GFN1-xTB (tight binding) run on GeSi₆Sn [R3m, No. 160], P = 1 GPa (remark: without LO-TO splitting) finished: ω_max(Γ) = 463 1/cm
PBEsol run on N₈SiZr₅ [I4̄, No. 82] (remark: doubtful: it includes the strain energy of another functional's geometry) finished: E_form = -1.46 eV/atom
r2SCAN run on nickel (Ni) [Fm3̄m, No. 225] finished: atomic volume = 10.5 Å3/atom [expt.: volume = 10.94 Å³/atom (293 K, diffraction)]
rev-vdW-DF2 run on Ca₂GaPb [Amm2, No. 38], in the Ca₂GaSn lattice (remark: doubtful) finished: density of electronic states g(E) within roughly 0.2 eV on either side of the Fermi level = 0.350 states/eV per atom
PBE run on Nb₄P₅Ta [P6̄m2, No. 187], (0001) in-plane biaxial strain of +1% finished: ΔE vs. the undeformed cell = 1.967 meV atom⁻¹, half-trace of the in-plane stress tensor (compression negative) = 2.295 GPa
LDA run on GaIn₂P₃ [I4̄m2, No. 119] finished: Voigt–Reuss–Hill shear modulus = 38.83 GPa, Hill-averaged Young's modulus = 99.59 GPa, second-order elastic constant C11 = 135.4 GPa, second-order elastic constant C12 = 33.00 GPa, second-order elastic constant C13 = 59.17 GPa
PBEsol run on Ca3Zn2O5 [R-3m] finished: atomic volume = 11.8 Å3/atom
PBEsol run on triphylite (lithium iron phosphate) (remark: not the ground state) finished: unit-cell edge length a = 10.23 angstrom, lattice constant b = 5.970 angstrom, unit-cell edge length c = 4.684 angstrom, density = 3.661 g/cc, average nearest-neighbor distance = 1.696 angstrom [expt.: a = 10.336, b = 6.007, c = 4.695 Å (powder X-ray diffraction, on the paper's own axes), density = 3.6 g/cm³ (olivine, theoretical density)]